PBE+D3(BJ)+SOC gives cubic BaSnO₃ (under 20 GPa) a cell volume per atom of 13.1 Å3/atom. In experiments on BaSnO3 (Pm-3m) at ambient pressure, the volume is 13.87 Å³/atom (diffraction).